Computed values

formula; symmetry; functional; remark; volume [Å³/atom]; observed
cubic Ir₁₂V₃Sc; Im3̄m; r2SCAN; -; 14.2; -
Hg3CdSeSTe2; Pm; PET-OMat-S (machine-learned potential); -; 32.6; -
tetragonal ordered Hg₀.₅Zn₀.₅S; I4̄2d; rMS-RPBEl; -; 23.1; -
orthorhombic Zn₄La; Cmcm; SevenNet-l3i5 (machine-learned potential); doubtful; 19.9; volume = 20.01 Å³/atom (296 K, diffraction)
triclinic Ga₂CaSr₂P₄; P1; MACE-MPA-0+D3(BJ) (machine-learned potential); -; 23.4; -
orthorhombic ordered Ba₀.₅Sr₁.₅PdAg₃Ga₄; Fmm2; PET-MAD-S 1.6 (machine-learned potential); -; 21.8; -
tetragonal ordered CaSnSe₀.₅S₁.₅; I4/mmm; B3PW91; -; 24.8; -
NaTaOCl4; C2/m; optB88-vdW; -; 22.3; -